Formula; Symmetry; System; Method; Remark; Result; expt.
Y3Sc2GaN6 (yttrium scandium gallium nitride); P3m1, no. 156; -0.8% biaxial strain in the (11-20) plane; PBEsol; -; "strain-induced change in total energy 1.909 meV/atom; half-trace of the in-plane stress tensor (compression negative) -3.008 GPa"; -
Sc2Ge2Te5; P-3m1; -; PW91; -; effective mass of electrons 0.50 m_0; -
SrTiO3 (STO); Imma, no. 74; -1.6% biaxial strain in the (001) plane; r²SCAN+rVV10; -; theoretical VBM–CBM gap 2.33 eV; unstrained SrTiO3 (cubic perovskite, Pm-3m): band gap 3.2 eV
GaAgOSe; Pmm2, no. 25; -; PBE+D3(BJ); -; "mass density 5.821 g/cm³; ⟨d_NN⟩ 2.205 Å; a-axis lattice constant 3.064 Å; unit cell dimension b 3.897 Å; c 6.512 Å; average nearest-neighbor distance at the 2-coordinate Ga site 1.899 Å"; -
Sn2ZrSSe5; -; 2D slab, on the lattice of TiSn2SSe5; PBEsol; doubtful; ionisation energy 5.65 eV; -
KGaSiO4; P63; -; PBEsol; -; effective mass of electrons 0.46 m_0; -
monoclinic indium monoselenide; -; -; rSCAN; -; hole effective mass (harmonic mean over directions) 0.288 m_0; InSe (gamma-rhombohedral, R3m): hole mass 0.17 m_e (along c, quoted measured value from earlier work)
ordered AlAs0.25P0.75; P-43m, no. 215; -; PBEsol; -; mean atomic volume 21.0 Å3/atom; -
ordered GaAs0.25Sb0.75; P3m1, no. 156; -; PBE; -; "a-axis lattice constant 4.303 Å; c 14.18 Å; mass density 5.252 g/cm³; ⟨d_NN⟩ 2.612 Å"; -
Li6CSe; P-6m2, no. 187; at 12 GPa; PBE+D3(BJ); -; average DOS within approximately ±0.2 eV of the Fermi level 0.100 states/eV per atom; -
ScBiFe2O6; R3; spins alternating (0001) planes; PBE; -; net magnetic moment μ 0.00 μ_B/atom; -
Al2SrB2O7; R32, no. 155; -; r2SCAN; -; "mass density 2.726 g/cm³; ⟨d_NN⟩ 1.548 Å; a-axis lattice constant 4.910 Å; c 24.09 Å; average nearest-neighbor distance at the 6-coordinate Sr site 2.556 Å"; a = 4.904, c = 23.935 Å (diffraction)
NaScTe2 (sodium scandium telluride); I4/mcm, no. 140; at 1 GPa; PBEsol; -; hole effective mass (harmonic mean over directions) 0.505 m_0; -
zinc-blende SiGe; F-43m; -0.75% biaxial strain in the (001) plane; GW (G0W0@PBE); -; theoretical VBM–CBM gap 0.92 eV; Si0.5Ge0.5 (alloy, amorphous): optical gap 1.43 eV (film, hydrogenated a-Si,Ge:H, about 50 at.% Ge, magnetron sputtered, Tauc plot)
TiLi4CO6; C2, no. 5; -1% biaxial strain in the (001) plane; r2SCAN; doubtful; effective mass of electrons 7.18 m_0; -
SnSSe; P2/m, no. 10; -; r²SCAN+rVV10; doubtful: it includes the strain energy of another functional's geometry; E_f -0.50 eV/atom; -